First-principles data

PtCo2Cu3 (P-6m2, hexagonal)
functional: MACE-MPA-0 (machine-learned potential)
volume: 12.5 Å³/atom

MgGa2As2O7 (R32, rhombohedral)
functional: GGA-PBEsol
volume: 13.7 Å³/atom

MgZnSi2Sb4 (I-4, tetragonal)
functional: r2SCAN meta-GGA
volume: 28.7 Å³/atom

Sc3CuO6 (P-1), +3% biaxial strain in the (010) plane
functional: MACE-MPA-0 (machine-learned potential)
volume: 11.7 Å³/atom

LiVOsPb (F-43m, cubic)
functional: GGA-PBEsol
volume: 15.3 Å³/atom

RbCsMgBrCl3 (I4mm, tetragonal)
functional: GGA-PBEsol
volume: 30.6 Å³/atom

Ag2Au2SnPbO4 (C2)
functional: GGA-PBEsol
volume: 16.7 Å³/atom

Mg2V2IBr7 (Cm)
functional: r2SCAN+D3(BJ)
remark: not the ground state
volume: 27.1 Å³/atom

L10 AuCu (P4/mmm), -1% uniaxial strain along [100]
functional: GGA-PBEsol
volume: 14.2 Å³/atom
experiment: unstrained AuCu (P4/mmm): volume 14.39 Å³/atom (diffraction)

Sc2Mn3RuSi4 (C222, orthorhombic)
functional: MACE-MPA-0 (machine-learned potential)
volume: 15.1 Å³/atom

NaLiZnO2 (P3m1, trigonal)
functional: GGA-PBEsol
volume: 10.8 Å³/atom

β-Cu2HgI4 (I-42m, tetragonal), -1.5% uniaxial strain along [001]
functional: r2SCAN meta-GGA
volume: 33.2 Å³/atom
experiment: unstrained Cu2HgI4 (I-42m): volume 32.45 Å³/atom (diffraction)

ordered Sn0.6Si0.4 (R3m, rhombohedral)
functional: GGA-PBEsol
volume: 28.5 Å³/atom

In3AlAs3Sb (Pmm2, orthorhombic), at 1 GPa
functional: GGA-PBEsol
volume: 27.7 Å³/atom

GaSF (R3m), at 8 GPa
functional: BEEF-vdW
volume: 17.3 Å³/atom

LaTaO4 (I41/a), +3.6% biaxial strain in the (001) plane
functional: SCAN+rVV10
volume: 14.5 Å³/atom
experiment: unstrained LaTaO4 (Cmc21): volume 13.61 Å³/atom (diffraction)

TaCu2Al (Fm-3m)
functional: r2SCAN meta-GGA
volume: 13.9 Å³/atom

Cs2Rb2Au2HCl (P2/m, monoclinic)
functional: r2SCAN meta-GGA
volume: 40.1 Å³/atom

CsTlTiF6 (P312, trigonal)
functional: r2SCAN meta-GGA
volume: 22.3 Å³/atom

MgBe2Se3 (Cc, monoclinic)
functional: r2SCAN meta-GGA
volume: 19.9 Å³/atom

Fe3Zn (R-3m, rhombohedral)
functional: GGA-PBEsol
volume: 11.5 Å³/atom

BaGeAs (P-6m2, hexagonal)
functional: MS2
volume: 28.6 Å³/atom

ordered YSi0.75Ge0.25 (Cm, monoclinic)
functional: r2SCAN meta-GGA
volume: 22.0 Å³/atom

ordered Ge0.8Sn0.2Te (Immm, orthorhombic)
functional: PET-OMAD-S (machine-learned potential)
volume: 26.7 Å³/atom